We ran DFT-r2SCAN on C9Si5Sn2 (R3m, No. 160) and found that its atomic volume is 11.4 A^3/atom.
When cubic antiperovskite Ca3GeO is calculated with WC, the atomic volume is 20.4 A^3/atom. Experiment gives it a volume of 21.14 Å³/atom (diffraction).